compound & symmetry & system & functional & result & experimental value \\
\hline
Ga2AlPAs2 & P3m1, #156 & +0.5% biaxial strain parallel to (0001) & DFT-PBE & lattice constant a 4.025 Å; lattice constant c 9.778 Å; density 4.204 g/cm³; mean distance to the nearest neighbour 2.437 Å; shortest distance from Ga to its first shell of neighbours 2.442 Å; longest distance from Ga to its first shell of neighbours 2.486 Å & - \\
MgZnO2 & P3m1, #156 & ε_[11-20] = -1.5%, uniaxial & DFT-PBEsol & theoretical band gap 1.7 eV & Mg0.5Zn0.5O (alloy): band gap 4.5 eV (film) \\
Sc & Fm-3m, #225 & - & DFT-PBE & density of states within about 0.4 eV of the Fermi level 1.871 states/eV per atom; shear modulus (Hill average) 21.69 GPa; Young's modulus (Hill average) 57.18 GPa; energy relative to the hcp structure 46.79 meV/atom; Poisson's ratio (Hill average) 0.318; longitudinal speed of sound in a polycrystal 5.189 km/s & Sc (P63/mmc): Young's modulus 74 GPa, longitudinal speed of sound 5.57 km/s (polycrystal, transducer transit time); Sc (hcp, α, P63/mmc): Poisson's ratio 0.279 (298 K); Sc (α, close-packed hexagonal, P63/mmc): shear modulus 29.1 GPa (300 K) \\
Zr2Sn3O10 & Cmmm, #65 & - & DFT-PBE & electron effective mass 0.38 electron masses & - \\